When BaTi5O11 (P21/c) is calculated with revPBE, the volume per atom is 12 Å³ per atom. In experiments on it, the volume is 11.77 Å³/atom (diffraction). We ran PBE+D3 on 1T-S2Sn and found that its static k value is 15. Experiment gives it a static permittivity of 17.8 (in the basal plane).